Calculations on La4O9Y2 [C2/m] ((001) in-plane biaxial strain of -1.5%) with DFT-PBEsol yield a reciprocal of the direction-averaged inverse hole effective mass of 1.567 mₑ, an energy difference ΔE with respect to the unstrained lattice of 5.634 meV per atom and a mean in-plane stress σ_∥ (positive = tensile) of -3.851 GPa.
With rigid-ion Morse (force field), we obtain for ordered Sn0.25Si0.75O2 [C2] a frequency of the lowest Γ-point optical mode (negative values denote imaginary frequencies) of 87.46 1/cm.
With LAK, we obtain for Al3As2Sb [I-4m2] (I-4m2 atomic arrangement) a computed band gap E_g of 1.78 eV.
With WC, we obtain for Au4In3Sn [Pmm2] (remark: doubtful: the k-mesh, or the interpolation on it, may be too coarse) an electronic DOS in a window of about ±0.2 eV centered on the Fermi energy of 0.317 states/eV per atom.
Calculations on Na2NbO6Ta [Pmm2] (pressurized to 12 GPa) with DFT-PBEsol (remark: doubtful) yield an average electron effective mass of 0.39 mₑ.
Calculations on wurtzite indium phosphide [P6_3mc] with DFT-PBE (remark: without LO-TO splitting) yield a highest optical phonon frequency at Γ of 315 1/cm. As measured, InP (zinc blende, F-43m) has a highest zone-centre phonon of 302 cm⁻¹ (confocal micro-Raman).
With DFT-PBE, we obtain for B2 RuTi (under uniaxial strain of +2.4% in the [110] direction, other dimensions fixed) a frequency of the lowest Γ-point optical mode (negative values denote imaginary frequencies) of 200.8 1/cm.
Calculations on Au4Zr [Pnma] (+2.25% shear deformation between [100] and [010]) with EAM (force field) yield an energy difference ΔE with respect to the unstrained lattice of 0.549 meV per atom and a τ of 0.399 GPa.